Simulation summary

Q: What does PBE+D3 give for a sheet of SnSSe (space group P3m1) (2 layers)?
A: The conduction band minimum below the vacuum level is 5.48 eV.

Task: estimate the r²SCAN+D3(BJ) result for the (112̄0) face of 2H delafossite copper indium oxide (5.0 Å thick).
Answer: conduction band minimum below the vacuum level 4.11 eV

Task: estimate the rev-vdW-DF2 result for the (110) face of α-tin monosulfide (space group Pnma, no. 62) (7.6 Å thick).
Answer: conduction band minimum below the vacuum level 4.26 eV
In experiments on SnS (Pnma), the electron affinity is 3.65 eV (single crystal, 300 K, XPS and IPES).

Task: estimate the HSE06+D3(BJ) result for the (101̄0) face of wurtzite zinc selenide (space group P6₃mc, no. 186) (3.5 Å thick).
Answer: conduction band minimum below the vacuum level 3.11 eV
In experiments on ZnSe (cubic, F-43m), the electron affinity is 4.09 eV.

Q: What does PBE give for the (010) face of RbK₅Cl₆ (space group C2/m, no. 12) (6.7 Å thick)?
A: The conduction band minimum below the vacuum level is 1.59 eV.

Q: What does PBE give for the (112̄0) face of ordered Cd₀.₂Zn₀.₈S₀.₈Se₀.₂ (space group R3m, no. 160) (3.9 Å thick)?
A: The conduction band minimum below the vacuum level is 3.49 eV.

Task: estimate the PBEsol+D3(BJ) result for a 2D sheet of γ-gallium selenide (space group R3m, no. 160) (thickness of 3 layers) (remark: doubtful).
Answer: conduction band minimum below the vacuum level 3.96 eV
As measured, GaSe (phase not stated) has an electron affinity of 3.35 eV.

Q: What does MS2 give for the (112̄0) face of ordered In₀.₅Al₀.₅Sb (space group R3m, no. 160) (4.5 Å thick)?
A: The conduction band minimum below the vacuum level is 3.71 eV.

Task: estimate the r²SCAN+rVV10 result for the (001) face of HfOS (hafnium oxysulfide) (space group P2₁3, no. 198) (11.3 Å thick).
Answer: conduction band minimum below the vacuum level 2.82 eV

Q: What does PBE give for the (100) face of BaCdSbF (space group P4/nmm, no. 129) (4.6 Å thick)?
A: The conduction band minimum below the vacuum level is 3.01 eV.

Q: What does HSE06 give for a 2D sheet of GeSb₂Te₄ (GST124) (space group R3m, no. 160) (1 ML) (remark: doubtful)?
A: The conduction band minimum below the vacuum level is 4.11 eV.

Q: What does vdW-DF-cx give for a 2D sheet of ZrAsBr (space group P3m1, no. 156) (thickness of 3 layers) (remark: doubtful)?
A: The conduction band minimum below the vacuum level is 5.75 eV.

Q: What does PBEsol give for the (010) face of Sr₃P₄ (space group Fdd2, no. 43) (12.9 Å thick)?
A: The conduction band minimum below the vacuum level is 2.40 eV.

Q: What does PBE+D3 give for the (111) face of antifluorite lithium selenide (space group Fm3̄m, no. 225) (6.9 Å thick)?
A: The conduction band minimum below the vacuum level is 1.40 eV.

Task: estimate the PBE result for the (11-20) surface of Mg2Hg2S3Se (space group R3m) (4.2 Å film).
Answer: conduction band minimum below the vacuum level 3.65 eV

Q: What does LDA give for a 2D sheet of rhombohedral bismuth selenide (space group R3̄m, no. 166) (1 ML)?
A: The conduction band minimum below the vacuum level is 5.35 eV.

Q: What does WC give for the (100) face of PbSbS₂Br (space group C2/m, no. 12) (20.5 Å thick)?
A: The conduction band minimum below the vacuum level is 4.12 eV.

Q: What does PBE+D3 give for a sheet of Bi2Te2S (space group R-3m) (2 layers)?
A: The conduction band minimum below the vacuum level is 4.54 eV.

Q: What does HSE06 give for the (112̄0) face of ordered In₀.₅Al₀.₅P₀.₅As₀.₅ (space group R3m, no. 160) (8.2 Å thick)?
A: The conduction band minimum below the vacuum level is 3.71 eV.

Q: What does PBE give for the (010) face of GeSi₂N₄ (space group P2₁/m, no. 11) (6.0 Å thick)?
A: The conduction band minimum below the vacuum level is 4.69 eV.

Q: What does PBE+D3(BJ) give for a 2D sheet of BiSbI₆ (space group R3, no. 146) (1 ML)?
A: The conduction band minimum below the vacuum level is 3.90 eV.

Task: estimate the PBEsol result for the (010) face of FeTi₂P₂Cl₂ (space group Cm, no. 8) (8.2 Å thick) (remark: doubtful).
Answer: conduction band minimum below the vacuum level 4.46 eV

Task: estimate the PBEsol result for the (001) face of TiGeO₄ (space group P4̄2₁m, no. 113) (17.6 Å thick).
Answer: conduction band minimum below the vacuum level 4.29 eV

Q: What does r²SCAN give for a 2D sheet of In₅GaSe₆ (remark: doubtful)?
A: The conduction band minimum below the vacuum level is 4.42 eV.

Task: estimate the PBE result for a slab cut parallel to the (110) plane of InSb (indium antimonide) (~11 Å thick, outermost Sb replaced by Bi).
Answer: conduction band minimum below the vacuum level 3.57 eV

Task: estimate the PBEsol result for the (111) surface of C (space group Fd-3m) (12.3 Å film, hydrogen-capped).
Answer: conduction band minimum below the vacuum level 0.80 eV

Q: What does r²SCAN give for the (110) surface of 3C-SiC (space group F-43m) (9.2 Å film, hydrogen-capped)?
A: The conduction band minimum below the vacuum level is 2.86 eV.

Task: estimate the r²SCAN result for the (111) face of α-germanium (slab thickness 6.7 Å, H-passivated).
Answer: conduction band minimum below the vacuum level 3.98 eV

Q: What does PBEsol give for the (101̄0) face of Na3As-type lithium phosphide (10.9 Å thick)?
A: The conduction band minimum below the vacuum level is 3.44 eV.

Q: What does PBE+D3(BJ) give for a 2D sheet of Sb₂Te₃ (antimony telluride) (space group R3̄m, no. 166) (thickness of 2 layers)?
A: The conduction band minimum below the vacuum level is 4.26 eV.

Task: estimate the optB86b-vdW result for a 2D sheet of orthorhombic germanium selenide (thickness of 4 layers).
Answer: conduction band minimum below the vacuum level 3.83 eV
As measured, GeSe (Pnma) has an electron affinity of 4.27 eV (ionisation energy less the band gap).

Task: estimate the PBEsol result for the (112̄0) face of ordered Na₀.₅Li₀.₅AlS₂ (space group P3m1, no. 156) (9.6 Å thick).
Answer: conduction band minimum below the vacuum level 3.54 eV